First-principles data

PBE+D3(BJ) run on hcp Ag (space group P63/mmc), +3% biaxial strain in the (0001) plane finished: density of states within about 0.2 eV of the Fermi level = 0.286 states/eV per atom, mean Fermi velocity = 13.09 10⁵ m/s, mean in-plane stress, positive in tension = 5.010 GPa
DFT (r2SCAN) run on LaLuAl2O6 (space group P-3m1) finished: hole mass (harmonic mean over directions) = 2.008 m_e
GW (G0W0 from PBE) run on ordered Cd0.5Zn0.5S0.5Se0.5 (space group Pmm2) finished: calculated band gap = 1.81 eV [experiment: Cd0.5Zn0.5S0.5Se0.5 (wurtzite, P63mc): band gap = 2.45 eV (film, 300 K, optical transmission)]
DFT (PBE) run on ordered Cd0.5Hg0.5S0.5Se0.5 (space group R3m), -1.5% strain along [0001], no Poisson relaxation finished: energy relative to the unstrained cell = 1.617 meV/atom, uniaxial stress, positive in tension = -1.176 GPa
DFT (r2SCAN) run on half-Heusler niobium iron antimonide (remark: without LO-TO splitting) finished: highest zone-center phonon frequency = 266 cm⁻¹
MACE-MPA-0 (machine-learned potential) run on gamma-yttrium pyrosilicate finished: elastic Debye temperature = 549.0 K
DFT (PBEsol) run on YScAl2O6 (space group P21/c), at 5 gigapascals finished: volume = 10.9 Å³ per atom
DFT (PBE) run on CrFeCN (space group P3m1) finished: density of states within about 0.2 eV of the Fermi level = 0.718 states/eV per atom, mean Fermi velocity = 2.336 10⁵ m/s, spin polarisation near the Fermi level = -18.04 %, largest spin moment on one atom = 1.355 μB
WC run on Sc2BiSbSe4Te2, sheet, -1% biaxial strain in its plane (remark: doubtful) finished: mean electron effective mass = 0.86 electron masses
DFT (r2SCAN) run on defect chalcopyrite HgAl2S4 finished: hole mass (harmonic mean over directions) = 1.578 m_e
MACE-MPA-0 (machine-learned potential) run on Ni3In5Al (space group P3m1) finished: bulk modulus = 74 GPa
DFT (PBEsol) run on CuInSn2P4 (space group I-4) finished: calculated smallest direct gap = 0.177 eV